KGdS₂ in R3̄m, rhombohedral
functional: HISS
calculated band gap: 3.33 eV
expt.: KGdS2 (R-3m): optical gap = 3.76 eV (at room temperature, from photoluminescence excitation spectra, on an Eu-doped single crystal)

Ti₂W₂CrMoCo₁₀ in Imm2, orthorhombic
functional: TM
calculated band gap: 0.00 eV

In₄AlP₃As₂ in Imm2, orthorhombic
functional: LDA
calculated band gap: 0.47 eV

Sc₂NbZn in P4/mmm, tetragonal
functional: rVV10
calculated band gap: 0.00 eV

Na₂HOBr(010) slab in P2₁/m, monoclinic, film 5.6 angstroms in thickness
functional: HISS+SOC
calculated band gap: 5.12 eV

Cu₂ZrS₃(001) slab in C2/m, monoclinic, film 19.2 angstroms in thickness
functional: BEEF-vdW
calculated band gap: 0.64 eV

Ru₄CuAl₅, film with its surfaces parallel to the (110) planes, approximately 9 Å thick, {310} in cubic notation, with iridium replacing the outermost ruthenium
functional: LDA
calculated band gap: 0.00 eV

Au₆Cu₇ in R3̄m, rhombohedral
functional: LDA
calculated band gap: 0.00 eV

Ag₂InSe₂S in Cc, monoclinic
functional: HSE06
calculated band gap: 0.00 eV

Ti₂NbFe in Cmmm, orthorhombic
functional: AM05
calculated band gap: 0.00 eV

Ta3WMo2 in P4/mmm, (101) surface, 12.1 Å film
functional: PBEsol
calculated band gap: 0.00 eV

TiPt₂Ga(101̄0) slab in P6₃/mmc, hexagonal, film 3.6 angstroms in thickness
functional: r2SCAN
calculated band gap: 0.00 eV

AgZn₂AlS₄ in I4̄2m, tetragonal
functional: HSE06
calculated band gap: 3.06 eV

rhodium germanide(001) slab in Pnma, orthorhombic, film 9.7 angstroms in thickness
functional: r2SCAN
calculated band gap: 0.00 eV
expt.: bulk RhGe (Pnma): band gap = 0 eV (a metal, no gap)

Hf₂NbMoC₄ in R3m, rhombohedral
functional: MS0
calculated band gap: 0.00 eV

SnGe₅(010) slab in P2₁/m, monoclinic, H-terminated 8.2 Å slab
functional: HISS
calculated band gap: 1.72 eV

Sr₂Pd₂Ag(100) slab in P4/mbm, tetragonal, film 14.8 angstroms in thickness
functional: r²SCAN+SOC
calculated band gap: 0.00 eV

RuZn₂Si in P6₃/mmc, hexagonal
functional: PBEsol
calculated band gap: 0.00 eV

HfZrCSb(112̄0) slab in P3̄m1, trigonal, film 8.5 angstroms in thickness
functional: HSE06
calculated band gap: 0.00 eV

CsRb₃Ag₂PAs in Pm, monoclinic
functional: HSE06
calculated band gap: 1.65 eV

ZrCu₂Zn(110) slab in Fm3̄m, cubic, film 8.7 angstroms in thickness
functional: WC
calculated band gap: 0.00 eV

TbCuSb2 in P4/nmm
functional: PBEsol+SOC
calculated band gap: 0.00 eV

Ta₃Ag₂(110) slab in I4/mmm, tetragonal, film 9.5 angstroms in thickness
functional: HISS
calculated band gap: 0.00 eV

TiSn₂Pt₂Se₁₀ in C2/m, monoclinic, 2D sheet, 2-layer slab
functional: rVV10
calculated band gap: 0.00 eV